Calculated properties

Crystal  Symmetry  Case  Theory  Remark  Result  lab value
Mg2ZnO3  P4/nmm  uniaxial strain ε = +3% along [100]  PBEsol  -  cell volume per atom 9.6 Å^3/atom  -
Hf2TiAg  P4/mmm  -  PET-MAD-S 1.6 (machine-learned potential)  -  polycrystalline shear modulus in the Voigt-Reuss-Hill approximation 36.43 GPa; E_VRH 98.07 GPa; elastic constant C11 158.7 GPa; elastic constant C12 58.99 GPa; elastic constant C13 100.0 GPa; elastic constant C33 120.0 GPa  -
Y5AlN6  Cmmm  -  PBEsol  without LO-TO splitting  highest optical phonon frequency at Γ 580 cm^-1  -
MgAg2In  Fm-3m  -  TM  -  DOS within ~0.2 eV of EF 0.206 states/eV per atom; average electron speed at the Fermi level 13.90 10⁵ m/s  -
Na2LiTlI4  Cmmm  -  r²SCAN  -  ρ 4.588 g/cm^3; ⟨dNN⟩ 3.167 Å; lattice parameter a 9.342 Å; unit-cell parameter b 13.05 Å; c-axis lattice parameter 4.542 Å; mean bond length at the Na site for 6-fold coordination 3.267 Å  -
Pb2MgN6C6O6  R-3  -  r²SCAN  -  computed E_gap 4.13 eV  -
Li2Ga  Cmcm  uniaxial strain ε = -2% along [010]  r²SCAN  -  maximum first-shell Ga–neighbour separation r_max 3.139 Å; average lateral strain 0.387 %  -
Nb4C3N  Fmm2  -  optB86b-vdW  -  computed E_gap 0.00 eV  -
thallium(I) oxide  P-3m1  same cell size and shape as Cs2O  PBE0  -  computed direct gap Eg,dir 1.679 eV  -
VTiTaO6  P42nm  -  HSE06  doubtful  hole conductivity effective mass (directional harmonic mean) 2.194 mₑ  -
BaSrCa2O2Se2  P3m1  -  HSE06  -  E_form -2.37 eV per atom  -
InAl5N4As2  R3  -  LDA  -  computed E_gap 0.55 eV  -
cubic mercuric fluoride  -  -  HSE06+D3(BJ)  doubtful: it includes the strain energy of another functional's geometry  E_form -1.50 eV per atom  formation enthalpy = -422.58 kJ/mol (298 K)
AuSn2In  P4/mmm  -  LDA  doubtful  average electron speed at the Fermi level 11.34 10⁵ m/s  -
platinum diboride  Pmmn  -  LDA  -  cell volume per atom 9.7 Å^3/atom  -
TiNb2Cr  P4/mmm  -  MACE-MPA-0 (machine-learned potential)  without LO-TO splitting  highest optical phonon frequency at Γ 227 cm^-1  -
MgZn5S4Se2  P3m1  -1% isotropic strain within the (0001) plane  r²SCAN  -  lattice parameter a 3.859 Å; c-axis lattice parameter 19.36 Å; ρ 4.239 g/cm^3; ⟨dNN⟩ 2.362 Å; shortest Se–neighbor distance in the first coordination shell 2.409 Å; maximum first-shell Se–neighbour separation r_max 2.474 Å  -
CuPdP  F-43m  -  PBEsol  -  elastic constant C44 48.13 GPa; isotropically averaged Drude plasma energy 7.507 eV; direction-averaged ρλ 6.912 10⁻¹⁶ Ω m²; polycrystalline Poisson's ratio ν (Hill average) 0.370; polycrystalline longitudinal sound velocity 5.302 km/s; transverse sound velocity vt of the polycrystalline aggregate 2.409 km/s  -
Ba2MgS2Br2  I4/mmm  -1% isotropic strain within the (100) plane  PET-OMat-S (machine-learned potential)  -  strain energy per atom 1.350 meV/atom; mean in-plane stress (negative in compression) -0.730 GPa  -
lutetium borate  Pmmn  -  r²SCANh  -  computed direct gap Eg,dir 5.356 eV  -
Ti5Ru  Cmmm  -  HSE06  -  cell volume per atom 16.2 Å^3/atom  -
Ta3V3Se4  Amm2  -  LDA  doubtful: it includes the strain energy of another functional's geometry  E_form -0.51 eV per atom  -
Sc2AlN3  C2/m  [010]–[100] shear strain: +1.5%  PBEsol  without LO-TO splitting  highest optical phonon frequency at Γ 737 cm^-1  -
LaNiBi  F-43m  -  PBEsol  -  electron effective mass m* 0.46 mₑ  -
CsRbAu2H6  I-4m2  -  r²SCAN+D3(BJ)  -  one-third of the trace of the high-frequency dielectric tensor 4.440; orientationally averaged refractive index in the long-wavelength limit 2.107; birefringence (ne − no) -0.161  -
Sr2CdSe2F2  P-4m2  -  PBEsol  -  electron effective mass m* 0.26 mₑ  -
Ni7Cu  Fm-3m  same cell size and shape as Ni7Ag  PBEsol+SOC  -  net magnetization 0.49 μB per atom  -
hexagonal MnCoGe  P63/mmc  +0.8% biaxial strain in the (10-10) plane  r²SCAN  -  DOS within ~0.2 eV of EF 0.385 states/eV per atom; spin polarization near EF -0.27 %; largest local spin magnetic moment μ_spin 3.681 μ_B; strain energy per atom 1.200 meV/atom; mean in-plane stress (negative in compression) 1.912 GPa  MnCoGe (hexagonal Ni2In-type, P63/mmc): ordered moment = 2.4 μB (for Mn, NMR)
ScGaN2  P3m1  -4.5% uniaxial strain along [1-100]  LDA  -  cell volume per atom 12.3 Å^3/atom  -
In7NP6  I-4m2  -  r²SCAN+rVV10  -  electron effective mass m* 0.06 mₑ  -
Ni3CuN  Pm-3m  -  LAK  -  cell volume per atom 10.7 Å^3/atom  -
Rb4KH5  R-3m  -  BEEF-vdW  -  elastic constant C33 22.65 GPa; elastic constant C44 9.44 GPa; polycrystalline Poisson's ratio ν (Hill average) 0.193; polycrystalline longitudinal sound velocity 3.176 km/s; transverse sound velocity vt of the polycrystalline aggregate 1.958 km/s; Debye temperature (elastic) 212.7 K  -